Simulation summary

MnIr2Si (Fm-3m)
functional: DFT (r2SCAN)
average volume per atom: 13.5 A^3/atom

In2ScAl2N5 (I-4m2)
functional: DFT (r2SCAN)
m$_{h}$* (harmonic average over directions): 0.892 m0

GeHf$_{2}$Si$_{2}$W (Cmmm)
functional: hybrid DFT (HSE06)
calculated band gap E$_{g}$: 0.00 eV

Ca$_{2}$Pt (Fm$\bar{3}$m)
functional: SevenNet-l3i5 (machine-learned potential)
bulk modulus B: 42 GPa

stannic iodide (SnI$_{4}$) (I$\bar{4}$2m)
functional: N12-SX
calculated band gap E$_{g}$: 2.54 eV
measured: SnI4 (Pa-3): optical gap = 2.6 eV (film, UV-vis absorption)

AuAg2Sb4 (C2/m)
functional: HSE12s
average volume per atom: 24.9 A^3/atom

AlO$_{4}$W (Immm), at 15 GPa
functional: PET-MAD-S 1.6 (machine-learned potential)
average volume per atom: 9.6 A^3/atom
measured: AlO4W (C2/m) at ambient pressure: volume = 9.78 Å³/atom (diffraction)

dicobalt boride (Co$_{2}$B) (I4/mcm), -1.2% biaxial strain in the (001) plane
functional: DFT-PBEsol
length of lattice vector a: 4.843 Å
c-axis length: 4.232 Å
theoretical density: 8.612 g/cc
average distance from each atom to its closest neighbor: 2.090 Å
shortest B–neighbor distance in the first coordination shell: 2.090 Å
maximum distance from B to its first-shell neighbors: 2.116 Å
measured: unstrained Co2B (CuAl2 type, I4/mcm): a = 5.016, c = 4.22 Å (X-ray powder diffraction); unstrained Co2B (I4/mcm): density = 8100 kg/m³

Al$_{2}$Hf$_{2}$Ir$_{2}$MnNi (P$\bar{4}$m2), on the lattice of Ti2MnIr2NiAl2
functional: hybrid DFT (HSE06)
calculated band gap E$_{g}$: 0.00 eV

Cu$_{2}$Fe$_{3}$Ho (P6/mmm)
functional: MACE-MPA-0 (machine-learned potential)
bulk modulus B: 106 GPa

C$_{2}$CoHf (P4/nmm)
functional: SOGGA
average volume per atom: 9.6 A^3/atom

AuNi$_{2}$ (P$\bar{3}$m1), on the lattice of Rh2Au
functional: r2SCAN-L
calculated band gap E$_{g}$: 0.00 eV

GeSbTe$_{3}$ (R$\bar{3}$)
functional: rev-vdW-DF2
average volume per atom: 32.4 A^3/atom

As$_{2}$Ga$_{4}$NP (C2)
functional: DFT-PBEsol
formation energy: -0.22 eV per atom

AlBi2Se4 (R-3m)
functional: rVV10
lowest optical phonon frequency at Γ (imaginary shown as negative): 19.00 1/cm

BiS$_{3}$Sc$_{4}$ (I4/mmm), -1% uniaxial strain along [110]
functional: PET-OMAD-S (machine-learned potential)
ΔE vs. the undeformed cell: 0.581 meV atom⁻¹
stress along the uniaxial loading direction (positive for tension): -0.963 GPa